DFT results

When WSb14O24 (P1, #1) is calculated with HSEsol, the computed electronic band gap is 3.82 eV.
When Ca2NbN2 (P-3m1, #164) is calculated with r2SCAN+rVV10, the computed electronic band gap is 0.00 eV.
When Gd6WO12 (R-3, #148) is calculated with HSE, the computed electronic band gap is 4.40 eV.
We ran DD-r2SCANH with spin-orbit coupling on Ag2Ta4O11 (R-3c, #167) and found that its computed electronic band gap is 4.56 eV. As measured, Ag2Ta4O11 (R-3c) has a band gap of 3.9 eV (powder).
When Ag6IrF12 (R-3, #148) is calculated with HSE, the computed electronic band gap is 0.00 eV.
When CaCrF6 (R-3) is calculated with r2SCANh, the computed electronic band gap is 2.24 eV.
When RbCO (I4/mmm) is calculated with DD-r2SCANH with spin-orbit coupling, the computed electronic band gap is 5.26 eV.
We ran HSE on Ge3TeSe2 (P-3m1, #164) and found that its computed electronic band gap is 0.00 eV.
We ran HSE on NaTaN2 (R-3m, #166) and found that its computed electronic band gap is 2.24 eV.
When Ag2HgGeSe3S (Cm, #8) is calculated with G0W0 with spin-orbit coupling, the computed electronic band gap is 0.73 eV.
We ran HSE on Sr3CdO4 (Cmmm, #65) and found that its computed electronic band gap is 3.55 eV.
We ran HSE on ordered In0.25Ga0.75Se (P6_3mc, #186) and found that its computed electronic band gap is 1.67 eV.
When ordered Sr0.5Ca0.5O2 (C2, #5) is calculated with DD-r2SCANH with spin-orbit coupling, the computed electronic band gap is 6.96 eV.
We ran r²SCAN on BiMgO3 (R3) and found that its computed electronic band gap is 1.25 eV.
We ran r2SCAN+rVV10 on PrSeBr (P2_1/c, #14) (remark: 4f levels left out) and found that its computed electronic band gap is 2.47 eV.
We ran HSE on alpha-quartz BeF2 and found that its computed electronic band gap is 10.91 eV.
We ran r²SCAN on BaZnOSe (P63mc) and found that its computed electronic band gap is 2.52 eV.
We ran HSE on orthorhombic LaYO3 and found that its computed electronic band gap is 6.31 eV.
We ran HSE on Sc2GeO5 (C2/c) and found that its computed electronic band gap is 6.12 eV.
When ZnSc2S4 (Fd-3m, #227) is calculated with HSE, the computed electronic band gap is 1.54 eV. As measured, ZnSc2S4 (Fd-3m) has a band gap of 2.1 eV (spinel).
When CsY(SeO3)2 (Pa-3, #205) is calculated with HSE, the computed electronic band gap is 5.57 eV.
When MnV(P2O7)2 (P1, #1) is calculated with r2SCAN+U, the computed electronic band gap is 0.79 eV.
When Ti3GeO8 (Cmmm, #65) is calculated with DD-RSH-CAM with spin-orbit coupling, the computed electronic band gap is 3.90 eV.
When Ho2Be2GeO7 melilite is calculated with HSE (remark: 4f levels left out), the computed electronic band gap is 6.37 eV.
When ordered Mg0.75Zn0.25Se (Pmn2_1, #31) is calculated with HSE, the computed electronic band gap is 3.31 eV.
We ran HSE on Pr3GaO6 (Cmc2_1, #36) (remark: 4f levels left out) and found that its computed electronic band gap is 5.28 eV.
When CdAlAsSe (R3m, #160) is calculated with HSE06+D3, the computed electronic band gap is 2.16 eV.
We ran G0W0 with spin-orbit coupling on TlScO2 (Pmmn) and found that its computed electronic band gap is 1.23 eV.
When Li2HgGeO4 (I-42m) is calculated with TASK, the computed electronic band gap is 2.15 eV.
When Pb2Bi2Se5 (P-3m1) is calculated with rev-vdW-DF2, the computed electronic band gap is 0.35 eV.
We ran HSE on AuInSe2 (I-42m) and found that its computed electronic band gap is 2.34 eV.
When Dy6Pt2O (P2_1/c, #14) is calculated with HSE (remark: 4f levels left out), the computed electronic band gap is 0.00 eV.